Calculated properties

We ran DFT (PBEsol) on MgSnO2 (space group P21/m, no. 11) and found that its a-axis lattice constant is 4.979 Å, its b-axis lattice constant is 3.508 Å, its lattice parameter c is 7.463 Å, its density ρ is 4.577 g cm⁻³, its mean distance to the closest neighbouring atom is 2.036 Å and its lattice angle β of the conventional cell is 103.1 deg. When a Ni dopant on a Co site in B20 cobalt monosilicide (space group P213, no. 198) (1 in 16) is calculated with DFT (PBE), the a-axis lattice constant is 4.433 Å, the avg. dopant–NN distance (13 neighbors) is 2.545 Å and the volumetric strain based on volume per atom is 0.239 %. When ordered Mg0.5Zn0.5Sn2O5 (space group Amm2, no. 38) is calculated with DFT (PBE), the a-axis lattice constant is 10.37 Å, the b-axis lattice constant is 3.991 Å and the lattice parameter c is 10.48 Å. We ran DFT (PBEsol) on Ag3In4Sb (space group Pm, no. 6) and found that its a-axis lattice constant is 5.627 Å, its b-axis lattice constant is 4.456 Å, its lattice parameter c is 7.334 Å, its density ρ is 8.173 g cm⁻³, its mean distance to the closest neighbouring atom is 2.801 Å and its average distance between Sb and its 5 nearest neighbours is 2.890 Å. We ran PBE+D3(BJ) on a Zr dopant on a Sn site in TiSnS3Se (space group P3m1, no. 156) (1 in 4) and found that its a-axis lattice constant is 3.552 Å, its lattice parameter c is 11.57 Å, its avg. dopant–NN distance (6 neighbors) is 2.555 Å and its volumetric strain based on volume per atom is -0.048 %. When Ge substituting for Ga (site 3 of 5) in InGa5P6 (space group P3m1) (1 in 15) is calculated with r2SCAN meta-GGA, the a-axis lattice constant is 3.902 Å, the lattice parameter c is 19.32 Å, the avg. dopant–NN distance (4 neighbors) is 2.416 Å and the volumetric strain based on volume per atom is 0.488 %. We ran PBE+D3(BJ) on ordered Mg0.5Zn0.5Cl2 (space group P2/m, no. 10) and found that its a-axis lattice constant is 5.831 Å, its b-axis lattice constant is 3.583 Å, its lattice parameter c is 6.199 Å, its density ρ is 2.968 g cm⁻³, its mean distance to the closest neighbouring atom is 2.479 Å and its lattice angle β of the conventional cell is 90.14 deg. When a C dopant on a P site (site 1 of 2) in Mn6Ni16P7 (space group Fm-3m, no. 225) (1 in 7) is calculated with DFT (PBEsol), the a-axis lattice constant is 10.74 Å, the avg. dopant–NN distance (8 neighbors) is 2.082 Å and the volumetric strain based on volume per atom is -2.776 %. We ran DFT (PBEsol) on Cd2ZnS2Se (space group I-4m2) and found that its a-axis lattice constant is 4.044 Å, its lattice parameter c is 17.40 Å, its density ρ is 5.058 g cm⁻³, its mean distance to the closest neighbouring atom is 2.452 Å and its smallest interatomic separation is 2.360 Å. We ran DFT (PBEsol) on a C dopant on a N site (site 2 of 3) in YSc4N5 (space group R-3m, no. 166) (1 in 15) and found that its a-axis lattice constant is 3.228 Å, its lattice parameter c is 39.50 Å, its avg. dopant–NN distance (6 neighbors) is 2.286 Å and its volumetric strain based on volume per atom is 0.861 %. We ran DFT (PBEsol) on a Sb dopant on a Si site (site 1 of 2) in sodium silicide (NaSi) (space group C2/c, no. 15) (1 in 16) and found that its a-axis lattice constant is 12.06 Å, its b-axis lattice constant is 6.368 Å, its lattice parameter c is 11.03 Å, its avg. dopant–NN distance (3 neighbors) is 2.711 Å and its volumetric strain based on volume per atom is 2.299 %. We ran DFT (PBEsol) on a Pb dopant on a Si site in LaAlSi (space group I41md, no. 109) (1 in 10) and found that its a-axis lattice constant is 4.302 Å, its lattice parameter c is 14.71 Å, its avg. dopant–NN distance (3 neighbors) is 2.622 Å and its volumetric strain based on volume per atom is 2.080 %. When Hf substituting for Ge in GeSi3O8 (space group P2/m) (1 in 4) is calculated with DFT (PBE), the a-axis lattice constant is 4.315 Å, the b-axis lattice constant is 2.770 Å, the lattice parameter c is 8.675 Å, the avg. dopant–NN distance (6 neighbors) is 2.019 Å and the volumetric strain based on volume per atom is 2.213 %. When a (001) slab of Sc2InN3 (about 10 Å thick ({110} on the underlying cubic axes)) is calculated with DFT (PBEsol), the a-axis lattice constant is 3.215 Å, the b-axis lattice constant is 4.531 Å, the mean distance to the closest neighbouring atom is 2.140 Å and the vertical height h between the lowest and highest atoms is 8.064 Å. When C substituting for N (site 2 of 4) in Ge2TiSiN4O2 (space group P1) (8.33% C) is calculated with DFT (PBEsol), the a-axis lattice constant is 5.196 Å, the b-axis lattice constant is 5.531 Å, the lattice parameter c is 5.534 Å, the avg. dopant–NN distance (3 neighbors) is 1.909 Å and the volumetric strain based on volume per atom is 1.052 %. We ran DFT (PBE) on a vanadium dopant on a Ti site in PX-phase lead titanate (12.5% V) and found that its a-axis lattice constant is 12.64 Å, its lattice parameter c is 3.803 Å, its avg. dopant–NN distance (4 neighbors) is 1.882 Å and its volumetric strain based on volume per atom is -0.616 %. We ran DFT (PBEsol) on CoCuAl (space group F-43m, no. 216) and found that its a-axis lattice constant is 5.474 Å, its density ρ is 6.051 g cm⁻³, its mean distance to the closest neighbouring atom is 2.371 Å and its smallest interatomic separation is 2.371 Å. Experimentally, ReTe2 (orthorhombic, Pbca) has a density of 9.712 g/cm³ (calculated from lattice constants). When rhenium ditelluride (ReTe2) (space group Pa-3, no. 205) is calculated with DFT (PBE), the a-axis lattice constant is 6.540 Å, the density ρ is 10.48 g cm⁻³, the mean distance to the closest neighbouring atom is 2.695 Å and the smallest interatomic separation is 2.695 Å. We ran DFT (PBE) on yttrium orthoaluminate (YAlO3) (space group R32, no. 155) and found that its a-axis lattice constant is 5.379 Å and its lattice parameter c is 13.94 Å. In experiments on Ag3Sb (Pmm2), a = 3.008, b = 4.828, c = 5.214 Å (diffraction, on the paper's own axes). When dyscrasite (Ag3Sb) (space group Pmm2, no. 25) is calculated with DFT (PBE), the a-axis lattice constant is 3.254 Å, the b-axis lattice constant is 4.787 Å and the lattice parameter c is 5.171 Å. In the lab, Sn3N4 (γ, spinel, Fd-3m) shows a density of 7.42 g/cm³. When beta-Sn3N4 (space group P63/m) is calculated with DFT (PBEsol), the a-axis lattice constant is 8.831 Å, the lattice parameter c is 3.436 Å, the density ρ is 5.898 g cm⁻³, the mean distance to the closest neighbouring atom is 2.030 Å and the average distance between Sn and its 4 nearest neighbours is 2.040 Å. When Sb substituting for Se in CdHgSeTe (space group R3m) (1 in 7) is calculated with DFT (PBEsol), the a-axis lattice constant is 4.493 Å, the lattice parameter c is 21.83 Å, the avg. dopant–NN distance (4 neighbors) is 2.736 Å and the volumetric strain based on volume per atom is 0.912 %. As measured, ZrS (P4/nmm) has a = 3.55, c = 6.31 Å (tetragonal). We ran DFT-LDA on zirconium monosulfide (ZrS) (space group P4/nmm, no. 129) and found that its a-axis lattice constant is 3.566 Å and its lattice parameter c is 5.358 Å. We ran DFT (PBE) on a Si dopant on a Ge site in MnP-type palladium monogermanide (6.25% Si) and found that its a-axis lattice constant is 5.857 Å, its b-axis lattice constant is 3.555 Å, its lattice parameter c is 6.337 Å, its avg. dopant–NN distance (8 neighbors) is 2.636 Å and its volumetric strain based on volume per atom is -0.557 %.